Simulation summary

TM gives Ba$_{2}$ScS$_{4}$ in I4/mmm, tetragonal an energy of formation of -1.96 eV/atom.
HSE06 predicts that zinc-blende Si$_{0.5}$Ge$_{0.5}$ (under uniaxial strain of -1% in the [001] direction) has a volume of 21.2 Å³/atom.
optPBE-vdW gives SrAg$_{2}$SnS$_{3}$Se in P1, triclinic a volume of 25.6 Å³/atom.
r²SCAN+D3(BJ) gives TeAs$_{2}$ in P$\bar{3}$m1, trigonal (pressure: 1.5 GPa) a volume of 23.9 Å³/atom.
PBEsol gives Ba$_{2}$MgRhO$_{6}$ in Fm$\bar{3}$m, cubic (remark: not the ground state) a net moment of 0.25 μB/atom.
r2SCAN predicts that Zr$_{6}$CO$_{2}$ in P$\bar{3}$1m, trigonal has a theoretical band gap of 0.00 eV.
SevenNet-l3i5 (machine-learned potential) predicts that lanthanum copper oxide in Cmce, orthorhombic (under biaxial strain of -3% in the (001) plane) has a volume of 13.6 Å³/atom. Experiment gives unstrained La2CuO4 (Cmce) a volume of 13.58 Å³/atom (diffraction).
HISS gives TaTi$_{2}$SiC$_{4}$ in P3m1, trigonal (under biaxial strain of -4.5% in the (10$\bar{1}$0) plane) a theoretical band gap of 0.00 eV.
BLYP gives IrAuF$_{6}$ in R$\bar{3}$, rhombohedral an energy of formation of -1.35 eV/atom.
MACE-MPA-0 (machine-learned potential) predicts that B$_{2}$AsSb in Aem2, orthorhombic has an energy of formation of 0.23 eV/atom.
GFN1-xTB (tight binding) predicts that InB4N2As3 in R3m has a theoretical band gap of 0.00 eV.
TASK gives C6Cl4Te6Ru2 in C2/m (at 2 GPa) a theoretical smallest direct gap of 1.583 eV.
r2SCAN predicts that NbPtSi in Imma, orthorhombic has an energy of formation of -0.66 eV/atom.
rVV10 predicts that GaNbCN in P$\bar{6}$m2, hexagonal has a theoretical band gap of 0.00 eV.
PBEsol gives In$_{2}$AlAs$_{3}$ in Cm, monoclinic a volume of 26.3 Å³/atom.
HSE06 predicts that MgCdZn$_{2}$S$_{4}$ in R3m, rhombohedral (under biaxial strain of -1.5% in the (0001) plane) has a theoretical band gap of 2.78 eV.
r2SCAN predicts that CoAlSi in Pnma, orthorhombic has a density of states within about 0.4 eV of the Fermi level of 0.431 states/eV per atom.
LDA gives Co$_{4}$Al$_{3}$Si in P4/mmm, tetragonal a density of states within about 0.2 eV of the Fermi level of 0.629 states/eV per atom, a spin polarisation near the Fermi level of 6.34 %, a shear modulus (Hill average) of 91.22 GPa, a Young's modulus (Hill average) of 240.0 GPa, an elastic constant C11 of 299.6 GPa and an elastic constant C12 of 173.0 GPa.
r²SCAN+D3(BJ) gives TlGaSSe in P3m1, trigonal a mean electron mass of 0.11 m_e.
r2SCAN gives RuRhCo in Pmm2, orthorhombic a density of states within about 0.2 eV of the Fermi level of 0.961 states/eV per atom, a spin polarisation near the Fermi level of -26.71 % and a largest spin moment on one atom of 2.129 μB.
r2SCAN gives BaEu$_{2}$Cu$_{6}$Al$_{3}$ in C2/m, monoclinic a density of states within about 0.4 eV of the Fermi level of 1.244 states/eV per atom, a spin polarisation near the Fermi level of 63.75 % and a largest spin moment on one atom of 6.523 μB.
AM05 predicts that AuZrP2 in P4/nmm has a density of states within about 0.2 eV of the Fermi level of 0.375 states/eV per atom.
SevenNet-l3i5 (machine-learned potential) gives SbInO$_{3}$ in Pnma, orthorhombic (remark: without LO-TO splitting) a top optical phonon of 538 cm-1.
LDA (VWN)+SOC predicts that B1 titanium(IV) carbide has a density of states within about 0.2 eV of the Fermi level of 0.154 states/eV per atom and a mean Fermi velocity of 5.426 10⁵ m/s.